When the neutral Ga_In defect in GaInS3 in #161 (supercell size: 40 atoms) is calculated with r2SCAN meta-GGA, the theoretical max. energy gap near E_F is 0.764 eV and the theoretical HOMO-LUMO gap is 0.764 eV. In the lab, undoped GaInS3 (P61) shows a band gap of 2.73 eV (imaging spectroscopic ellipsometry).

When the neutral Pb_i defect in altaite (lead(II) telluride) (supercell size: 32 atoms) is calculated with revPBE, the theoretical max. energy gap near E_F is 0.514 eV and the theoretical HOMO-LUMO gap is 0.000 eV. Measurements on undoped PbTe (Fm-3m) find a band gap of 0.29 eV (powder, diffuse reflectance).

We ran PBE+D3(BJ) on S substituting for N (site 2 of 2) in β-Si3N4 in P63/m (1 in 24) and found that its theoretical max. energy gap near E_F is 3.376 eV and its theoretical HOMO-LUMO gap is 0.000 eV. As measured, undoped Si3N4 (amorphous) has a band gap of 5.0 eV (stoichiometric).

We ran HSE06 hybrid DFT on a neutral In vacancy in Sc3InN4 in I4/mmm (32-atom cell) (remark: doubtful: the moment doesn't fit the electron count, so bands are partly filled on this k-mesh) and found that its theoretical max. energy gap near E_F is 0.523 eV, its theoretical HOMO-LUMO gap is 0.000 eV, its total spin magnetic moment of the cell is 0.750 Bohr magnetons and its largest single-site spin moment (m_max) is 0.161 Bohr magnetons.